DFT results

DFT (PBE) gives the (11-20) InGaNSb surface (space group P3m1) (t$_{film}$ = 3.9 Å) an ionization potential of 4.7 eV.

DFT (PBE) predicts that neutral V$_{Ga}$ (next to 1 Ga and 3 Se) in InGa$_{3}$TeSe$_{3}$ (space group P3m1) (biaxially strained by -0.75% in the (0001) plane (ordered-cell indices), supercell of 32 atoms, chemical potentials of the pure elements) (remark: doubtful: it includes the strain energy of another functional's geometry) has a defect formation enthalpy ΔH$_{f}$ of 1.1 eV.

r2SCAN+D3(BJ) gives the (10-10) surface of wurtzite AlAs (space group P63mc) (14.0 Å film) a calculated minimum direct band gap of 2.016 eV. Experimentally, bulk AlAs (F-43m) has a smallest direct gap of 3.02 eV (at room temperature).

DFT-LDA predicts that the (110) surface of AlTaO4 (space group C2/m) (10.9 Å film) (remark: doubtful: it includes the strain energy of another functional's geometry) has a surface energy σ of 1.2 J m-2.